First-principles data

crystal & space group & method & bulk modulus [GPa] & experiment \\
\hline
MoNb$_3$ & Fm-3m & PBEsol & 206 & Nb0.75Mo0.25 (alloy, Im-3m): bulk modulus = 188.8 GPa (298 K, ultrasonic pulse superposition) \\